r2SCAN meta-GGA predicts that rhombohedral Zr2Mn3Ni (#166) has a volume of 16.0 A^3/atom.

r2SCAN+rVV10 gives RbBC4N4 (I41/a) a volume of 17.7 A^3/atom.

r2SCAN meta-GGA gives Ti3O5 (Cmcm) a volume of 11.5 A^3/atom. In the lab, Ti3O5 (Cmcm) shows a volume of 10.77 Å³/atom (diffraction).

r2SCAN meta-GGA gives cubic ScAg3Zn8 (#221) a volume of 16.1 A^3/atom.

r2SCAN+rVV10 gives tetragonal BaAl2Te4 (#125) a volume of 35.2 A^3/atom. When it is measured, the volume is 34.77 Å³/atom (diffraction).

r2SCAN meta-GGA predicts that tetragonal AgTaN2 (#122) has a volume of 14.9 A^3/atom.

r2SCAN meta-GGA predicts that orthorhombic Y11Ni4In9 (#65) has a volume of 23.6 A^3/atom.

r2SCAN0 gives rhombohedral SrCaZr7O16 (#146) a volume of 12.4 A^3/atom.